According to r2SCAN+rVV10, Li₂TeCl₆ (No. 162) has a compression modulus of 32 GPa.
According to r2SCAN+U, at the ground state's structure, CsLaP₂S₆ (No. 14) has a Ce(III) 5d level depth below E_C (est.) of 0.38 eV.
According to r2SCAN+U with independent particles and HSE06's gap, YMoO₃ (No. 62) (gap: HSE06, wavelength: 589, thickness: 500) has a polarization-dependent absorption edge shift of 0.07 eV, an abs. coeff. (589 nm) of 0.00 per μm, a photovoltaic efficiency limit for an absorber thickness of 500 nm of 3.6 %, an ε_∞ (IPA) of 5.12 and a V-number of 16.4.
At the r2SCAN level, a (310)-oriented Zr₂TaSi₂ surface (No. 127) shows a work function Φ of 4.03 eV.
At the r2SCAN level, LaMg₆Sn₂ (No. 123) shows a formation energy from the elements of -0.29 eV per atom.
At the r2SCAN level, a Ni interstitial in Zr₄N (No. 64) shows a binding energy of a single interstitial Ni atom of -0.73 eV, a ΔV_rel(Ni_i) of 14.2 Å^3 and a total magnetic moment of the cell with one extra Ni atom relative to the pristine cell of 0.00 μ_B.
According to RPBE, a (001)-oriented ZrCuZn₅ surface (No. 123) has an O adsorption energy (RPBE) of 0.29 eV, an adsorption energy of CO calculated with the RPBE functional of -0.99 eV and an E_ads(O) − E_ads(CO) (RPBE) of 1.28 eV.
At the r2SCAN level, a (001)-oriented Tb₂RhAl₄Si₂ surface (No. 139) shows a surface formation energy of 1.07 J m-2.
At the r2SCAN+U level, Ni₈ScB₁₅O₃₂ (No. 1) shows a maximum local magnetic moment of 1.72 μ_B, a μ_0M of 0.00 T and a magnetic energy difference ΔE = E_other − E_FM (lowest-energy other order) of -6 meV per magnetic atom.
According to r2SCAN+rVV10, ordered Hf₀.₅Zr₀.₅O₂ (No. 14) has an average volume per atom of 12.6 Å³/atom.
At the r2SCAN level, a (101̄0)-oriented Hf₂GaN surface (No. 194) shows a surface formation energy of 1.67 J m-2.
According to r2SCAN, SrTb₂O₄ (No. 62) has a calculated density of 7.53 g/cm3 and a decomposition energy ΔE_d (compound minus competing phases) of -5 meV per atom.
According to r2SCAN, Cu3AsS4 (I-42m) has an average volume per atom of 18.1 Å³/atom. Measurements on Cu3AsS4 (Pmn21) find a volume of 18.46 Å³/atom (diffraction).
At the r2SCAN level, MnCo₃ (No. 221) shows a maximum local magnetic moment of 3.49 μ_B, a μ_0M of 2.24 T, a Fermi-level spin polarization magnitude of 61 % and a magnetic energy difference ΔE = E_other − E_FM (lowest-energy other order) of 95 meV per magnetic atom. Experimentally, Co0.75Mn0.25 (alloy, Fm-3m) has an ordered moment of 0.6 μB (for Co, average moment) and a saturation moment per atom of 0.5 μB (magnetisation).
At the r2SCAN level, a (120)-oriented HfCrCo surface (No. 38) shows a surface formation energy of 2.42 J m-2.
According to r2SCAN, LaRh₂Ge₂ (No. 139) has a magnetic moment per atom of 0.00 μ_B/atom.